Simulation summary

DFT-HSE06 run on TiTa3O6 (space group R-3) finished: computed smallest direct gap = 1.37 eV, computed energy gap including spin-orbit interaction = 1.26 eV
DFT-r2SCAN run on yttrium scandium oxide (Y3ScO6) (space group Ia-3, no. 206) finished: computed smallest direct gap = 4.33 eV
DFT-HSE06 run on cobalt tantalum oxide (CoTa2O6) (space group P4_2/mnm, no. 136) finished: computed smallest direct gap = 3.91 eV [measured: band gap 3.22 eV (trirutile, powder, UV-Vis diffuse reflectance)]
DFT-HSE06 run on indium gallium telluride (InGa2Te3) (space group C2/m, no. 12) finished: computed smallest direct gap = 1.39 eV